Computed values

Compound, Space group, System, Theory, Remark, Result, experiment
(001) Li8NbO6 surface, P-1, -, r2SCAN meta-GGA, -, E_vac − E_VBM 3.27 eV, -
(111) Er2MgSe4 spinel surface, -, -, r²SCAN+rVV10, -, surface formation energy 0.84 J/m2, -
CdInPS, R3m, -, r²SCAN+rVV10, -, G 25 GPa; modulus of elasticity in tension 67 GPa, -
(130) yttrium disilicide surface, Cmcm, -, r2SCAN meta-GGA, -, workfunction 3.69 eV, YSi2 (phase not stated): work function = 3.2 eV (thermionic emission)
LiNdTiO4, P4/nmm, -, DD-r²SCANH, 4f levels left out, lowest direct band-to-band transition energy minus band gap in DD-r2SCANH 0.07 eV, -
Zn11SnMo12O48, C2, -, r²SCANh, -, calculated band gap 1.04 eV, -
Ca7GaIr16O48, Cm, -, HSE06 hybrid DFT, -, calculated band gap 1.15 eV, -
CrRe2O8, P-3m1, -, r2SCAN meta-GGA, the magnetic order is undecided, largest site-resolved magnetic moment 2.03 μB; net magnetization 0.14 T; absolute spin polarisation at the Fermi level 100 %; energy by which FM order is favored over the best competing order 1 meV per magnetic atom, -
K2ZnSnTe4, I-42m, -, HSE06 hybrid DFT, -, calculated band gap 1.35 eV, -
La9Al5S21, P63, -, "an estimate of Ce³⁺'s light (r²SCAN+U ΔSCF and a learned potential's force constants, scaled to measurement)", -, estimated Ce³⁺ 5d→4f emission energy 2.50 eV, -
Zr35Ti36CoAl36, R-3m, -, r2SCAN meta-GGA, the magnetic order is undecided, net magnetization 0.02 μB/atom, -
CrTiNbO6, Pc, -, r²SCAN+U+rVV10, -, D_calc 4.99 g cm⁻³; ΔE vs. competing phases 6 meV per atom, -
BaTa4O11, P6322, -, HSE06 hybrid DFT, -, calculated band gap 5.01 eV, -
SrCa2O3, P-3m1, interstitial Cl, "r²SCAN, against HSE06's band edges", -, "donor level below the CBM 3.86 eV; defect acceptor level above the valence band edge 3.89 eV; deepest defect transition level, from the nearer of the VBM and CBM 1.14 eV", -
Ho4Sb3, I-43d, -, r2SCAN meta-GGA, -, elongation of the Wulff shape 1; flatness of the minimum-surface-energy crystal shape 1; Wulff area fraction of the main facet family 46 %; average surface energy γ_avg of the Wulff particle 1.03 J/m2; E_form (5 nm NP) -0.938 eV/atom; Wulff shape sphericity Ψ 0.98, -
GaAlTeO6, P42nm, -, r²SCAN+rVV10, -, electron band mass 0.36 m₀, -
(110) Sn2OF2 surface, C2/m, -, the study of adsorption in HSE06+D4 (starting from r²SCAN+rVV10's structures), -, energy change on hydrogen adsorption using the HSE06 hybrid functional with Grimme's D4 dispersion 1.02 eV, -
Rb2CrS3, C2/c, -, HSE06 hybrid DFT, -, "calculated smallest direct band-gap energy Eg,dir 1.20 eV", -
PbS3, P21/m, -, HSE06 hybrid DFT, -, "calculated smallest direct band-gap energy Eg,dir 0.69 eV", -
Mg4CdTe5, P3m1, substitutional gold impurity at the cadmium site (Au_Cd), "r²SCAN+rVV10, against HSE06's band edges", -, "defect acceptor level above the valence band edge 0.98 eV; deepest defect transition level, from the nearer of the VBM and CBM 0.98 eV", -
Sc6Ru7Ga16, Fm-3m, (111) surface, r²SCAN+rVV10, -, surface formation energy 1.71 J/m2, -
V4GaC3, P63/mmc, "(10-10) surface, slab: large", RPBE, -, energy of hydrogen adsorption with the revised Perdew–Burke–Ernzerhof (RPBE) functional -0.25 eV, -
TlSe-type InGaTe2, I4/mcm, no spin, r2SCAN meta-GGA, -, D_calc 5.88 g cm⁻³; atomisation energy per atom 2.70 eV/atom, -
Er5Pd2Te, I4/mcm, (001) surface, r2SCAN meta-GGA, -, r2SCAN-calculated energy of nondissociative adsorption of H2S -0.77 eV, -